Simulation summary

Within r2SCAN+SOC, Ta₃AgAu [I4mm, tetragonal] is found to have an average DOS within approximately ±0.4 eV of the Fermi level of 0.574 states/eV per atom and an energy of mixing ΔE_mix (reference states: Ta₃Au₂ and Ta₃Ag₂, both in space group I4/mmm) of -5.908 meV/atom.
NaCdAs [F-43m] was studied in SOGGA, where its cell volume per atom equals 22.8 Å3/atom. In experiments on NaCdAs (Pnma), the volume is 22.71 Å³/atom (diffraction).